Calculations on SnSi2 in I-4m2 (+2% biaxial strain in the (001) plane, other dimensions held) with DFT-LDA yield an E_strain of 9.704 meV/atom and an average in-plane stress (tensile positive) of 3.067 GPa. Calculations on Cs2ZrBr5I in I4mm (-0.8% biaxial strain in the (100) plane) with rev-vdW-DF2 yield a volume per atom of 37.1 Å3/atom. With r2SCAN meta-GGA, we obtain for ZrTiSnS6 in P3m1 a theoretical VBM–CBM gap of 0.72 eV. With rVV10, we obtain for CdSbSe3 in R-3 a minimum optical phonon frequency ω_min at the Γ point (imaginary modes negative) of 21.24 cm^-1. Calculations on GdSeF in P4/nmm (on the lattice of GdSF) with DFT (PBEsol) (remark: without LO-TO splitting) yield a maximum zone-center phonon frequency (no LO-TO splitting) of 347 cm^-1. Calculations on Rh5Cd in P4/mmm (-1.2% uniaxial strain along [110]) with WC yield an average DOS within approximately ±0.2 eV of the Fermi level of 1.308 states/eV per atom. Calculations on TaNi6Sn in P4/mmm with r2SCAN meta-GGA yield a minimum optical phonon frequency ω_min at the Γ point (imaginary modes negative) of 116.5 cm^-1. Calculations on Nb2IrPd in P4/mmm with SevenNet-0 (machine-learned potential) yield a volume per atom of 16.4 Å3/atom. With SCAN, we obtain for MgNiP in P-6m2 a volume per atom of 14.7 Å3/atom. Calculations on AlSc3Ru2 in P4/mmm (on the lattice of MgSc3Ru2) with DFT (PBEsol) yield a ρλ along the c-axis of 12.67 10⁻¹⁶ Ω m². With DFT-LDA, we obtain for Bi3O4Cl in P4/mmm a formation energy from the elements of -1.51 eV atom⁻¹. With DD-RSH-CAM, we obtain for WSSe in R3m a theoretical lowest direct bandgap of 2.215 eV. Experimentally, WSSe (alloy, P63/mmc) has an optical gap of 1.77 eV (1 layer, micro-photoluminescence peak).